NbN on nitride planes Al·Al·Al·Al·Al·Al·Al·Al·Al·In·Al·Al on GaN at −1.5% strain, In in channel plane 3 | LDA (remark: planes in order from the GaN) | sheet density: 13.3 10¹²/cm² | least buckling of a nitride plane: 0.57 Å | depth of the electron gas: 5.60 Å | subband splitting: 1.10 eV
NaHf4Os3Au2 [P4/mmm] | DFT-r2SCAN | volume: 18.4 Å³ per atom
Sr2Ir2I [P-6m2] | DFT-PBEsol | density: 7.98 g/cm³ | states at Fermi level: 0.84 per eV per atom
mäkinenite (NiSe) | DFT-r2SCAN | formation energy: -0.34 eV per atom [measured: NiSe (phase not stated): formation enthalpy -74.893 kJ/mol, or -0.38811 eV/atom]
SrAg2S2 [I4_1/amd] | r²SCAN+rVV10 | formation energy: -1.04 eV per atom
cubic Laves phase NaPt2, (111) face | DFT-PBE | surface energy: 1.10 J/m²
PaReO6 [Fd-3m], (101) face, alternate slab termination | DFT-r2SCAN (remark: may be polar) | surface energy: 0.99 J/m²
NbO2Br [Pnma] | DFT-HSE06 | calculated least direct gap: 2.83 eV
BaScPb [I4/mmm] | r²SCAN+rVV10 | net magnetic moment: 0.00 μB per atom
Pb2MoO5 [C2/m] | DFT-r2SCAN | formation energy: -1.80 eV per atom [measured: formation enthalpy -1274 kJ/mol, or -1.651 eV/atom (298.15 K, solution calorimetry)]
PrFeSi3 [I4mm] | DFT-r2SCAN (remark: 4f moments left out) | net magnetic moment: 0.03 μB per atom
Ca2Pd2Cd [Immm], (101) face | DFT-r2SCAN | work function: 3.02 eV